First-principles data

Calculations on Ba6GeO8 (No. 225) with r2SCAN meta-GGA (remark: doubtful: two programs disagree under PBEsol) yield a formation energy per atom of -2.6 eV atom⁻¹.
Calculations on BiLa6O12 (No. 148) with MACE-MPA-0 (machine-learned potential) yield a formation energy per atom of -3.1 eV atom⁻¹.
Calculations on ordered Ga0.25In0.75As0.75Sb0.25 (No. 8) with r2SCAN meta-GGA yield a formation energy per atom of -0.4 eV atom⁻¹.
Calculations on BiLuLi2Te4 (No. 10) with PET-OMAD-S (machine-learned potential) yield a formation energy per atom of -0.8 eV atom⁻¹.
With r2SCAN+D3(BJ), we obtain for AlH3 (No. 71) a formation energy per atom of 0.0 eV atom⁻¹. As measured, AlH3 (R-3c) has a formation enthalpy of -11.4 kJ/mol, or -0.0295 eV per atom (by calorimetry).
Calculations on Al2NiPt (No. 225) with r2SCAN meta-GGA yield a formation energy per atom of -0.9 eV atom⁻¹.
With vdW-DF3-opt2, we obtain for W3HfS6Te2 (No. 156) a formation energy per atom of -0.8 eV atom⁻¹.
With DFT (PBEsol), we obtain for TaScO4 (No. 119) a formation energy per atom of -3.3 eV atom⁻¹.
Calculations on Ti2Nb3N5 (P-6m2) with PET-OMat-S (machine-learned potential) yield a formation energy per atom of -1.3 eV atom⁻¹.
With r2SCAN+SOC, we obtain for Mg2Sn2Se3Te (Cm) a formation energy per atom of -0.8 eV atom⁻¹.
With BEEF-vdW, we obtain for Sn8CoFe3 (No. 89) (remark: not the ground state) a formation energy per atom of 0.0 eV atom⁻¹.
Calculations on ordered PbSi0.5Ge1.5 (No. 156) with MS0 yield a formation energy per atom of 0.3 eV atom⁻¹.
Calculations on Ga2Sr (No. 191) with r2SCAN meta-GGA yield a formation energy per atom of -0.6 eV atom⁻¹.
With PET-OMat-S (machine-learned potential), we obtain for Al2PAs (R-3m) a formation energy per atom of -0.3 eV atom⁻¹.
With PBEsol+D3, we obtain for GaIn2P2As (No. 5) (remark: doubtful: it includes the strain energy of another functional's geometry) a formation energy per atom of -0.3 eV atom⁻¹.
Calculations on Ga5Co2La (No. 71) with BLYP yield a formation energy per atom of -0.3 eV atom⁻¹.
With HSE06 hybrid DFT, we obtain for ZnV3C2 (No. 194) a formation energy per atom of -0.6 eV atom⁻¹.
With r2SCAN meta-GGA, we obtain for Pt3YP (No. 107) a formation energy per atom of -1.1 eV atom⁻¹.
Calculations on Ba4Mg3ZnAl2 (Cm) with PET-OMat-S (machine-learned potential) yield a formation energy per atom of -0.1 eV atom⁻¹.
With DFT (PBEsol), we obtain for Ta2BaNaO6 (No. 123) a formation energy per atom of -2.9 eV atom⁻¹.
Calculations on Al2Sc6CN (No. 225) with HSE06 hybrid DFT (remark: doubtful: it includes the strain energy of another functional's geometry) yield a formation energy per atom of -1.0 eV atom⁻¹.
Calculations on Zr4S5Se3 (Pm) with r2SCAN+rVV10 yield a formation energy per atom of -1.8 eV atom⁻¹.
Calculations on Rb5AgO2Te (P4/mmm) with MACE-MPA-0 (machine-learned potential) yield a formation energy per atom of -1.0 eV atom⁻¹.
With DFT (PBEsol), we obtain for orthorhombic SnAg3 a formation energy per atom of -0.1 eV atom⁻¹. Measurements on SnAg3 (Pmmn) find a formation enthalpy of -18.76 kJ/mol, or -0.04862 eV/atom (298.15 K, solid-state EMF at 327-427 K).
With WC, we obtain for δ′-NbN a formation energy per atom of -1.5 eV atom⁻¹. Experiment gives NbN (ε, hexagonal, P63/mmc) a formation enthalpy of -234 kJ/mol.
Calculations on SnInAg10 (No. 12) with optB88-vdW (remark: doubtful: it includes the strain energy of another functional's geometry) yield a formation energy per atom of 0.0 eV atom⁻¹.
With SCAN+rVV10, we obtain for CsNa2As (Fm-3m) a formation energy per atom of -0.4 eV atom⁻¹.
Calculations on PtRu2 (No. 139) with PET-OMat-S (machine-learned potential) yield a formation energy per atom of 0.0 eV atom⁻¹.
Calculations on SnCdMgSe2S (No. 8) with DFT (PBEsol) yield a formation energy per atom of -0.7 eV atom⁻¹.
With DFT-LDA, we obtain for PdV (No. 129) a formation energy per atom of -0.2 eV atom⁻¹.
With PET-OMat-S (machine-learned potential), we obtain for La2NiSn (R3m) a formation energy per atom of -0.4 eV atom⁻¹.
With HSE06 hybrid DFT, we obtain for ZnPdRhAg (No. 216) a formation energy per atom of -0.2 eV atom⁻¹.